DFT results

| crystal | space group | system | measured | functional | average volume per atom [Å3/atom] |
|---|---|---|---|---|---|
| β-HgS | F-43m | - | volume = 25.05 Å³/atom (diffraction) | PET-MAD-S 1.6 (machine-learned potential) | 26 |
| hafnium diselenide (HfSe2) | Pca21, No. 29 | - | - | DFT-r2SCAN | 23 |
| NiPtAl2 | P4/mmm, No. 123 | - | - | GAM | 14 |
| V3GaO8 | Cm, No. 8 | [010] axis strained uniaxially by -1.2% | - | SevenNet-l3i5 (machine-learned potential) | 12 |